First-principles data

tetragonal Ca3HfSnO7 in No. 107 by mBJ -> calculated lowest direct bandgap 5.034 eV
monoclinic Y4CoRh5Sn4 in No. 6 by PET-OMat-S (machine-learned potential) -> formation energy -0.7 eV per atom
orthorhombic Ba3Al2Ge2 in No. 71 by LDA -> formation energy -0.5 eV per atom
tetragonal PtCuAl3 in No. 107 by r²SCAN -> formation energy -0.5 eV per atom
monoclinic Co2Cu5Ni5 in No. 12, on the lattice of Co2Pt5Ni5 by r2SCAN+rVV10 -> net magnetic moment μ 0.6 μ_B/atom
Hf3ZrO2Te2 in P3m1 by HSE06 -> formation energy -1.3 eV per atom
GdH3 in P63/mmc, +2% biaxial strain in the (0001) plane by r²SCAN -> electronic density of states near the Fermi level (within about 0.2 eV) 0.020 states/eV per atom, maximum site-projected spin moment 6.773 μ_B, strain-induced change in total energy 5.413 meV/atom, direction-averaged in-plane stress σip (positive for tension) 4.529 GPa
hexagonal KScS2 in No. 194 by r2SCAN+D3(BJ)+SOC -> direction-averaged hole mass mh (harmonic mean) 0.596 m_0
monoclinic Ga4SeS3 in No. 6 by HSE06+D3 -> cell volume per atom 23 Å3/atom
Fe3Pt2Ni in P3m1 by HSE06 -> net magnetic moment μ 1.9 μ_B/atom
Li4IrO4 in I4/m by HISS (remark: not the ground state) -> net magnetic moment μ 0.3 μ_B/atom
monoclinic AlGaPSb in No. 6 by MACE-MPA-0 (machine-learned potential) -> formation energy -0.3 eV per atom
trigonal RbTlZn2As2 in No. 164 by HSE12 -> calculated bandgap 1.1 eV
CrFe4Rh in F-43m by LDA (remark: doubtful) -> net magnetic moment μ 0.8 μ_B/atom
monoclinic C18H8N4O2 in No. 12, at 4 GPa by r²SCAN (remark: doubtful) -> CBM effective mass 1.57 m_0
4H-Ag by LDA -> electronic density of states near the Fermi level (within about 0.2 eV) 0.271 states/eV per atom, average Fermi velocity 13.97 10⁵ m/s
monoclinic IrSbS in No. 14 by PBEsol -> formation energy -0.5 eV per atom
C6H2Br2N2O in P212121, at 4 GPa by r2SCAN+D3(BJ) -> cell parameter a 3.674 angstrom, b lattice parameter 6.288 angstrom, cell parameter along the c axis 26.31 angstrom, volumetric mass density 3.037 g/cc, average distance from each atom to its closest neighbor 1.337 angstrom, minimum distance from N to its nearest neighbors 1.314 angstrom [measured: C6H2Br2N2O (P212121): a = 4.098, b = 6.553, c = 26.857 Å (200 K, diffraction, on the paper's own axes)]
tetragonal V7Ir in No. 139 by PBEsol+DMFT -> largest long-lived d-shell local moment in the paramagnetic state 0.275 μ_B, instantaneous d-shell moment (maximum over sites) 1.901 μ_B, quasiparticle mass renormalisation 1.268
trigonal Ba3ScFe2O9 in No. 164 by BEEF-vdW -> net magnetic moment μ 0.5 μ_B/atom
CrOs3 in Pmmn by HSE06 (remark: without LO-TO splitting) -> maximum zone-center phonon frequency (no LO-TO splitting) 271 cm^-1
orthorhombic Ir2InB in No. 63, -1% uniaxial strain along [010] by PET-OMat-S (machine-learned potential) -> cell volume per atom 14 Å3/atom
cubic Zn4P6N12S in No. 217 by PET-OMAD-S+D3(BJ) (machine-learned potential) -> cell volume per atom 12 Å3/atom
rhombohedral FrRb2Ag3Sb2 in No. 166 by PBEsol -> cell parameter a 6.376 angstrom, cell parameter along the c axis 22.90 angstrom, volumetric mass density 5.940 g/cc, average distance from each atom to its closest neighbor 3.113 angstrom